Q: What does B3LYP give for InSe (R3m) (+1.5% biaxial strain in the (0001) plane, other dimensions held)?
A: The calculated minimum direct energy gap is 1.012 eV.
When unstrained InSe (rhombohedral, R3m) is measured, the smallest direct gap is 1.35 eV.

Task: estimate the GLLB-SC result for WMoTe4 (Cm).
Answer: calculated minimum direct energy gap 1.331 eV

Task: estimate the PBE0@PBE result for Cd₃ZnSSe₃ (No. 6) (+2.4% biaxial strain in the (001) plane, other dimensions held).
Answer: calculated minimum direct energy gap 2.037 eV

Q: What does HSE06@PBE give for BeZnSeTe (Pmm2) (+3.6% biaxial strain in the (100) plane)?
A: The calculated minimum direct energy gap is 1.806 eV.

Q: What does PW91 give for Pb₂STe (No. 129) (at 3 GPa)?
A: The calculated minimum direct energy gap is 0.194 eV.

Task: estimate the HSE06 result for Hf₄Se₇Te (No. 8).
Answer: calculated minimum direct energy gap 0.618 eV

Task: estimate the AM05 result for LaKO₂ (No. 194) (at 1.5 GPa).
Answer: calculated minimum direct energy gap 1.612 eV

Task: estimate the HSE06 result for O (No. 154).
Answer: calculated minimum direct energy gap 6.009 eV

Task: estimate the HSE06@PBE result for AlGa₂P₂As (No. 44).
Answer: calculated minimum direct energy gap 2.209 eV

Q: What does GW (G0W0@PBEsol) give for MgZn3O4 (P3m1) (-2% biaxial strain in the (0001) plane)?
A: The calculated minimum direct energy gap is 2.483 eV.
As measured, MgZn3O4 (alloy, P63mc) has a band gap of 3.83 eV (film, optical absorption).

Task: estimate the HSE06@PBE result for a nanosheet of BiSbS₃ (+1.5% biaxial strain in its plane).
Answer: calculated minimum direct energy gap 1.743 eV

Task: estimate the r2SCAN result for ZrSi₃O₈ (No. 115) (on the lattice of GeSi3O8).
Answer: calculated minimum direct energy gap 5.397 eV

Task: estimate the LDA result for LiGePO₅ (No. 62) (on the lattice of LiTiPO5).
Answer: calculated minimum direct energy gap 2.600 eV

Q: What does HSE06@PBE give for GeSi₉ (No. 82)?
A: The calculated minimum direct energy gap is 1.853 eV.

Q: What does GW (G0W0@PBE) give for Cd₂SSe (No. 115)?
A: The calculated minimum direct energy gap is 1.565 eV.

Task: estimate the HSE06@PBE result for rutile GeO2 (P42/mnm) (-1% biaxial strain in the (001) plane).
Answer: calculated minimum direct energy gap 3.057 eV
When unstrained GeO2 (rutile, P42/mnm) is measured, the optical gap is 5.35 eV (direct-allowed transition).